DFT results

[r2SCAN] monoclinic NiPtRu4 (space group Pm, No. 6): average volume per atom = 13.4 Å³/atom
[PBEsol] CuMoO4-III (space group P-1), +1% biaxial strain in the (001) plane (remark: doubtful): average volume per atom = 11.0 Å³/atom [lab value: unstrained CuMoO4 (P-1): volume 11.13 Å³/atom (diffraction)]
[MACE-MPA-0+D3(BJ) (machine-learned potential)] orthorhombic C2HCl5 (space group Pnma, No. 62), external pressure of 1.5 GPa: average volume per atom = 18.8 Å³/atom
[optB88-vdW] tetragonal AuCs2H5 (space group I4mm, No. 107), ε_biax = -2% in the (001) plane: average volume per atom = 21.8 Å³/atom
[HSE06+D3] triclinic C6H5FN2 (space group P-1, No. 2), external pressure of 4 GPa: average volume per atom = 8.5 Å³/atom
[MACE-MPA-0 (machine-learned potential)] orthorhombic Zn2SnCdO4 (space group Pmm2, No. 25) (remark: doubtful: it relaxed to a cell whose proportions differ from the given one's by over 8%): average volume per atom = 19.3 Å³/atom
[r2SCAN] orthorhombic Pd2Sr2SiGe5 (space group Amm2, No. 38): average volume per atom = 20.3 Å³/atom
[HSE06+D3(BJ)] Se (space group R-3m), at 8 GPa: average volume per atom = 19.6 Å³/atom [lab value: Se (P21/c) at ambient pressure: volume 29.81 Å³/atom (299 K, diffraction)]
[optB88-vdW] rhombohedral InF3 (space group R-3c, No. 167): average volume per atom = 14.5 Å³/atom [lab value: volume 15.19 Å³/atom (diffraction)]
[HSE06] cubic GaRh2Ti (space group Fm-3m, No. 225): average volume per atom = 14.0 Å³/atom
[AM05] tetragonal SnLa2O2 (space group I4/mmm, No. 139): average volume per atom = 23.2 Å³/atom
[PET-MAD-S 1.6 (machine-learned potential)] Ni6CuAgGa4 (space group I4/mmm) (remark: doubtful: it relaxed to a cell whose proportions differ from the given one's by over 8%): average volume per atom = 12.1 Å³/atom
[SevenNet-0 (machine-learned potential)] wolframite-type MoNiO4, +0.8% strain applied along the [010] axis: average volume per atom = 11.2 Å³/atom
[SevenNet-l3i5 (machine-learned potential)] rhombohedral Ni2Pt3Co2 (space group R3m, No. 160): average volume per atom = 13.6 Å³/atom
[PET-MAD-S 1.6 (machine-learned potential)] hexagonal GaScHf4N2 (space group P-6m2, No. 187): average volume per atom = 16.6 Å³/atom
[r2SCAN] monoclinic Sn4Pb4S2Te5Se (space group P2/m, No. 10): average volume per atom = 30.8 Å³/atom
[PET-OMat-S (machine-learned potential)] trigonal Sn2BaTe3 (space group P-3m1, No. 164), +1.2% strain applied along the [0001] axis: average volume per atom = 36.9 Å³/atom
[r2SCAN] orthorhombic MgCd3S2Te2 (space group Pmm2, No. 25): average volume per atom = 29.4 Å³/atom
[PBEsol] tetragonal Cu2AgCo2 (space group I4mm, No. 107): average volume per atom = 12.1 Å³/atom
[r2SCAN+rVV10] trigonal VSeTe (space group P3m1, No. 156) (remark: doubtful): average volume per atom = 23.2 Å³/atom
[PBEsol] trigonal Lu3PBi2 (space group P-3m1, No. 164), ε_biax = -2.25% in the (0001) plane: average volume per atom = 25.0 Å³/atom
[MACE-MPA-0 (machine-learned potential)] EuPdGe3 (space group I4mm): average volume per atom = 20.8 Å³/atom
[HSE06] 15R-ZnS (space group R3m, No. 160), +0.75% strain applied along the [0001] axis: average volume per atom = 20.1 Å³/atom [lab value: unstrained ZnS (15-layer polytype, R3m): volume 19.85 Å³/atom (diffraction)]
[r2SCAN] trigonal ZnCdMg2S4 (space group P3m1, No. 156), P3m1 ordering, 10% unlike pairs: average volume per atom = 22.5 Å³/atom
[PBEsol] hexagonal CrSi2, +0.5% strain applied along the [0001] axis: average volume per atom = 11.6 Å³/atom [lab value: unstrained CrSi2 (P6422): volume 12.02 Å³/atom (diffraction)]
[HSE06] CuAgAl2Te4 (space group P1), +1% biaxial strain in the (001) plane: average volume per atom = 29.7 Å³/atom
[r2SCAN] tetragonal Bi2AuAgSr2 (space group P-4m2, No. 115), +1% strain applied along the [100] axis: average volume per atom = 30.6 Å³/atom
[PBEsol] orthorhombic CuCo3Zr8 (space group C222, No. 21), ε_biax = -0.5% in the (010) plane: average volume per atom = 17.7 Å³/atom
[PBEsol] wolframite-type InVO4 (space group P2/c), +2.4% biaxial strain in the (001) plane: average volume per atom = 11.3 Å³/atom [lab value: unstrained InVO4 (Cmcm): volume 13.53 Å³/atom (diffraction)]
[r2SCAN] monoclinic SnPb2ZnTe4 (space group P2/m, No. 10): average volume per atom = 31.2 Å³/atom
[PBEsol] tetragonal Pt3GdGe (space group P4mm, No. 99): average volume per atom = 18.4 Å³/atom
[r2SCAN+D3(BJ)] tetragonal Bi2CuAuO2S2 (space group P-4m2, No. 115): average volume per atom = 16.7 Å³/atom